When In substituting for W (site 2 of 2) in WSiC2 (space group P3m1) (12.5% In) is calculated with r2SCAN, the unit-cell parameter a is 3.114 Å, the lattice parameter c is 11.16 Å, the mean distance between the dopant and its 4 nearest neighbours is 2.175 Å and the change in cell volume per atom is 1.708 %.
We ran optB88-vdW on the (110) surface of TiZrN2 (space group P4/mmm) (6.6 Å film) (remark: doubtful) and found that its density of electronic states g(E) within roughly 0.2 eV on either side of the Fermi level is 0.471 states/eV per atom.
When the Al_{Zn} defect (next to 4 S) in ordered ZnS0.4Se0.4Te0.2 (space group I-4m2, tetragonal) (10% Al substitution) is calculated with r2SCAN, the calculated largest eigenvalue gap in the neighborhood of the Fermi level is 1.560 eV and the calculated HOMO-LUMO energy gap ΔEHL is 0.000 eV.
When Ba3 O6 Sc2 (space group I4/mmm, tetragonal) is calculated with rigid-ion Morse (force field), the volume per atom is 16.9 Å³/atom.
We ran PBE+D3 on Al1 Ga1 In1 Sb3 (space group Imm2, orthorhombic) (remark: doubtful: it includes the strain energy of another functional's geometry) and found that its formation energy is -0.14 eV per atom.
We ran r2SCAN on the Sn_{Si} defect (next to 9 Si, 2 Ta and 3 W) in Si6 Ta2 W1 (space group C222, orthorhombic) (16.7% Sn substitution) and found that its unit-cell parameter a is 4.829 Å, its b-axis length is 8.483 Å, its lattice parameter c is 6.654 Å, its mean distance between the dopant and its 14 nearest neighbours is 2.916 Å and its change in cell volume per atom is 7.641 %.
When the neutral V_{S} defect (5-fold site) in a sheet of Bi1 F1 S2 Sr1 (20 atoms per supercell) is calculated with SCAN (remark: doubtful), the calculated largest eigenvalue gap in the neighborhood of the Fermi level is 0.287 eV.
When La2O2Te (I4/mmm) is measured, a = 4.12, c = 13.1 Å (tetragonal). We ran PBEsol on lanthanum oxytelluride (space group I4/mmm, tetragonal) and found that its unit-cell parameter a is 4.081 Å, its lattice parameter c is 12.96 Å, its calculated density is 6.731 g/cm³, its average nearest-neighbor distance is 2.598 Å and its average bond length from O to its 4 closest atoms is 2.363 Å.
When O8 Pb1 Sn3 (space group Cmmm, orthorhombic) is calculated with PBEsol, the lowest zone-center optical phonon frequency (negative if imaginary) is 73.29 cm^-1.
When the (1 1 0) surface of calcium boride (space group Pm-3m, cubic) (film 14.6 angstroms in thickness) is calculated with PET-MAD-S 1.6 (machine-learned potential), the surface energy is 3.44 J m⁻².
When the Cd_{In} defect in ordered InGa0.5Al0.5O3 (space group P-6m2, hexagonal) (on 1 of 6 sublattice sites) is calculated with PBE (remark: doubtful: it includes the strain energy of another functional's geometry), the ΔE_sub is 2.70 eV.
We ran PBEsol on As5 Ga3 In3 Sb1 (space group Cm, monoclinic) and found that its formation energy is -0.21 eV per atom.
We ran PBE on the O_{F} defect in potassium tetrafluoroaurate(III) (space group I4/mcm, tetragonal) (on 1 of 16 sublattice sites) and found that its calculated largest eigenvalue gap in the neighborhood of the Fermi level is 0.864 eV and its calculated HOMO-LUMO energy gap ΔEHL is 0.565 eV.
We ran r2SCAN on an ultrathin sheet of Bi2 Ga1 S6 Sb1 (remark: doubtful: it includes the strain energy of another functional's geometry) and found that its enthalpy of mixing from the two-dimensional end members BiSbS3 and BiGaS3 of the same structure type is 24.48 meV per atom.
We ran SevenNet-l3i5+D3(BJ) (machine-learned potential) on ordered Mg0.875Zn0.125S0.75Se0.125Te0.125 (space group Cm, monoclinic) and found that its transverse elastic wave velocity in the polycrystal is 2.394 km s⁻¹ and its θD from the mean sound velocity is 280.6 K.
Experimentally, K2TaCl6 (Fm-3m) has a volume of 27.72 Å³/atom (293 K, diffraction). When potassium hexachlorotantalate(IV) (space group I4/mmm, tetragonal) is calculated with MS2, the volume per atom is 27.0 Å³/atom.